Al4SnO8 in C2/m; the RPA on the volume (on r2SCAN's orbitals); equilibrium volume V_0 within the random phase approximation (RPA) 10.60 Å³/atom
Pb2TeSe in R-3m; hybrid DFT (HSE06); calculated band gap E_g 0.9 eV [experiment: PbSe0.5Te0.5 (alloy, Fm-3m): band gap = 0.3 eV (300 K, optical gap)]
La2Co2Ag in P4/mbm; DFT (r2SCAN); shear elastic modulus 18 GPa; Young's modulus E 48 GPa
BaSi(PO₄)₂ in C2/m, no. 12; hybrid DFT (HSE06) (remark: with a line 80% as strong at 1092 cm⁻¹); wavenumber of the strongest Raman band above 50 cm⁻¹ at the HSE06 level 400 cm-1